First-principles data

sodium disulfide (Pnnm, No. 58) by r2SCAN meta-GGA -> density 1.93 g/cc, energy above the lowest-energy combination of other phases 40 meV/atom, cohesive energy Ec 2.98 eV/atom; vs lab value: Na2S2 (α, Na2O2 type, P-62m): density 2.01 g/cm³
In1 Li2 Ni1 (F4̄3m, No. 216) by DFT (PBE) -> formation energy -0.21 eV/atom
Sn1 Ta3 (Pm3̄n, No. 223) by r2SCAN meta-GGA -> atomic volume 18.5 Å³ per atom; vs lab value: volume 18.36 Å³/atom (diffraction)
thorium dichloride (P3̄m1, No. 164) by r2SCAN+rVV10, from the optical spectrum -> ωp,intra 3.33 eV
Ba1 N1 Nb1 O2 (P4/nmm, No. 129) by a learned potential, harmonic, on a structure that the potential relaxed and DFT didn't -> MLIP-predicted lowest ω_opt(Γ) (< 0 if imaginary) 94 cm⁻¹, MLIP highest zone-center phonon frequency without the non-analytical correction 823 cm⁻¹, lowest phonon frequency at cell-doubling wavevectors from a machine-learning potential (negative if imaginary) 66 cm⁻¹, imaginary soft-mode frequency from an ML potential (most negative value, 0 if none) 0 cm⁻¹, highest phonon frequency from a machine-learned interatomic potential 935 cm⁻¹, mean phonon frequency ⟨ω⟩ (MLIP) 322 cm⁻¹
Br4 Hg2 O5 Sb4 (C2/c, No. 15) by r2SCAN meta-GGA -> theoretical Kane energy EP of the lowest direct interband transition 0.02 eV
F1 Li2 Mn1 O2 (C2/m, No. 12) by harmonic phonons (r2SCAN+U, with PBEsol+U's Born charges) -> softest zone-centre optic mode frequency (r²SCAN+U, negative when imaginary) 122 cm⁻¹, highest zone-centre mode frequency from r²SCAN+U, neglecting LO–TO splitting 656 cm⁻¹, minimum phonon frequency over cell-doubling q-points calculated with r2SCAN+U (negative values indicate imaginary modes) 62 cm⁻¹, largest imaginary phonon frequency (r2SCAN+U, reported as negative, 0 if none) 0 cm⁻¹, maximum phonon frequency (r2SCAN+U) 715 cm⁻¹, average phonon frequency (r2SCAN+U) 346 cm⁻¹
Cl1 Sc1 Se1 (Pmmn, No. 59) by r2SCAN, of the electrons alone -> birefringence 0.676, real part of the refractive index 2.347
Zr4RhAs (I422) by r2SCAN+rVV10 -> atomic volume 19.5 Å³ per atom
Tl3InCl4 (R-3m) by HSE06 hybrid DFT -> theoretical smallest direct gap 2.32 eV
CaNiAsH (P3m1) by r2SCAN meta-GGA -> ρph(300 K) along the best-conducting direction (r2SCAN) 12.83 uOhm cm, ρ_max/ρ_min over crystal directions in r2SCAN 2.28, phonon contribution to the resistivity at 77 K (Ziman formula, r2SCAN meta-GGA) 2.36 uOhm cm, temperature coefficient of resistivity (TCR) due to electron-phonon scattering at room temperature 0.39 % per K, Drude mean free time of electrons at room temperature from the r2SCAN functional 12.3 fs, r2SCAN plasma frequency 5.02 eV
Ba2 F4 Nb1 O2 (I4/mmm, No. 139) by DFT (PBEsol) (remark: the magnetic order is undecided) -> net magnetization 0.08 μB/atom